DFT results

Crystal; Space group; Case; Method; Result; experiment
K2MnFCl4; P4/mmm; -; GGA-PBEsol; "electronic density of states near the Fermi level (within about 0.2 eV) 0.263 states/eV per atom; electron spin polarization in an energy window around EF 100 %; largest on-site spin moment 3.640 μB"; -
O1 Ti2; P42/mnm, no. 136; -; GGA-PBEsol; electronic density of states near the Fermi level (within about 0.2 eV) 0.625 states/eV per atom; -
AlIrNiGa; F-43m; -; GGA-PBEsol; "electronic density of states near the Fermi level (within about 0.2 eV) 0.526 states/eV per atom; average Fermi velocity 5.565 10⁵ m/s"; -
Ag1 Cu4 Nb1; F-43m, no. 216; -; r²SCAN; "electronic density of states near the Fermi level (within about 0.2 eV) 0.469 states/eV per atom; GH 75.82 GPa; Young's modulus E in the Hill approximation 198.0 GPa; elastic tensor component C11 253.5 GPa; elastic tensor component C12 127.8 GPa; elastic tensor component C44 85.92 GPa"; -
Ba2 Pd1 Rh1 Sn4; Amm2, no. 38; at a pressure of 1.5 GPa; r²SCAN; electronic density of states near the Fermi level (within about 0.2 eV) 0.430 states/eV per atom; -
Cu1 P2 U1; I4/mmm, no. 139; +4.5% biaxial strain parallel to (001); HSE12s; "electronic density of states near the Fermi level (within about 0.2 eV) 0.195 states/eV per atom; electron spin polarization in an energy window around EF 16.08 %; largest on-site spin moment 1.858 μB"; -
Ba1 Ge2 Mn2; I4/mmm, no. 139; -; r²SCAN; "electronic density of states near the Fermi level (within about 0.2 eV) 0.662 states/eV per atom; electron spin polarization in an energy window around EF 4.57 %; largest on-site spin moment 3.083 μB"; ordered moment = 3.6 μB (for Mn, 2 K, neutron diffraction)
Ti2Pt6B; Fm-3m; -; GAM; "electronic density of states near the Fermi level (within about 0.2 eV) 1.436 states/eV per atom; electron spin polarization in an energy window around EF 73.68 %; largest on-site spin moment 0.840 μB"; -
As1 Te1 U1; P4/nmm, no. 129; -; r2SCAN-L; "electronic density of states near the Fermi level (within about 0.2 eV) 1.120 states/eV per atom; electron spin polarization in an energy window around EF 82.76 %; largest on-site spin moment 2.416 μB"; As1 Te1 U1 (I4/mmm): ordered moment = 1.29 μB (for U, neutron diffraction)
Hg1 S3 Te1 Zn3; R3m, no. 160; at the lattice parameters of PbZn3S3Te; r²SCAN; electronic density of states near the Fermi level (within about 0.2 eV) 0.221 states/eV per atom; -
Mn2 S1 Se2; R-3m, no. 166; -; r2SCAN+rVV10; "electronic density of states near the Fermi level (within about 0.2 eV) 0.306 states/eV per atom; electron spin polarization in an energy window around EF 78.80 %; largest on-site spin moment 3.941 μB"; -
1T-NbSe2; -; -; r2SCAN+D3(BJ); "electronic density of states near the Fermi level (within about 0.2 eV) 0.592 states/eV per atom; average Fermi velocity 4.605 10⁵ m/s"; -